Computed values

Lu$_3$InC (Pm-3m)
functional: PET-OMat-S (machine-learned potential)
volume per atom: 21.8 Å³/atom

L12 Pd$_3$Sn, (001) biaxial strain, ε = -2%
functional: TM
volume per atom: 15.5 Å³/atom
measured: unstrained Pd3Sn (Pm-3m): volume = 15.61 Å³/atom (diffraction)

Hf2N (P42/mnm)
functional: DFT-HSE06
remark: doubtful: it includes the strain energy of another functional's geometry
heat of formation: -1.28 eV per atom

Ni2AuZn (P4/mmm)
functional: PBEsol+DMFT
maximum long-time d-shell magnetic moment in the paramagnetic phase: 0.235 μ_B
largest instantaneous d-electron local moment: 0.973 μ_B
quasiparticle mass enhancement 1/Z: 1.972